Simulation summary

When Mg3Nb6O11 (P-3m1) (-0.75% biaxial strain in the (10-10) plane) is calculated with LC-ωPBE, the calculated bandgap is 6.37 eV. When orthorhombic NbAg₂ (Immm) (at the lattice parameters of NbPt₂) is calculated with r2SCAN meta-GGA, the bulk modulus B_0 is 216 GPa. When hexagonal LuAuSi (P6̄m2) (uniaxial strain ε = +1.5% along [0001]) is calculated with GGA-PBEsol, the mean atomic volume is 18.8 Å³/atom. Measurements on unstrained LuAuSi (P-6m2) find a volume of 18.79 Å³/atom (diffraction). We ran DFT-LDA on hexagonal Hf₃PdCoAgAl₃ (P6̄) (remark: doubtful: it includes the strain energy of another functional's geometry) and found that its heat of formation is -0.54 eV/atom. When cubic PbTe₂ (Pa3̄) is calculated with MN12-SX, the calculated bandgap is 0.90 eV. When rhombohedral ReAgF₆ (R3̄) is calculated with DFT-LDA, the magnetization M is 0.25 μB per atom. When trigonal Ru₅Ni₂Si₂Ge₂ (P3m1) is calculated with PBEsol+DMFT, the largest long-lived d-shell local moment in the paramagnetic state is 0.201 μ_B, the largest instantaneous d-electron local moment is 1.480 μ_B and the ratio of the quasiparticle effective mass to the band mass is 1.329. We ran SOGGA11 on gamma′-TiCo₃ (uniaxial strain ε = +0.8% along [111]) and found that its magnetization M is 0.69 μB per atom. We ran MACE-MPA-0 (machine-learned potential) on monoclinic Ge₄Sn₂S₃Se₃ (Cm) (remark: doubtful: it relaxed to a cell whose proportions differ from the given one's by over 8%) and found that its heat of formation is -0.28 eV/atom. We ran DFT-LDA on orthorhombic Ru₄Ni (Immm) and found that its DOS within ~0.2 eV of E_F is 0.991 states/eV per atom. When trigonal Ga₇AlTe₃Se₅ (P3m1) (under an applied pressure of 8 GPa) is calculated with rev-vdW-DF2, the mean atomic volume is 22.9 Å³/atom. We ran GGA-PBEsol on trigonal WInO₄ (P3̄m1) ((101̄0) plane strained biaxially by -3%) and found that its mean atomic volume is 17.5 Å³/atom. We ran HSE06 hybrid DFT on trigonal Sr₂CdZnO₂Te₂ (P3m1) and found that its calculated lowest direct bandgap is 2.181 eV, its harmonic mean of the directional hole effective masses is 0.356 m_0, its VRH shear modulus G is 23.35 GPa, its Hill-averaged Young's modulus is 60.18 GPa, its second-order elastic constant C11 is 87.82 GPa and its second-order elastic constant C12 is 38.61 GPa. When monoclinic Zr₄CoPt₃Ge₄ (Pm) is calculated with GGA-PBEsol, the heat of formation is -0.99 eV/atom. We ran SOGGA on orthorhombic CaZrO3 (Pnma) and found that its heat of formation is -3.35 eV/atom. When CaZrO3 (Pnma) is measured, the formation enthalpy is -1776 kJ/mol (powder, 298.15 K, hydrofluoric acid solution calorimetry). When tetragonal Nb₂FeIr (P4/mmm) is calculated with r2SCAN meta-GGA (remark: doubtful), the magnetization M is 0.51 μB per atom.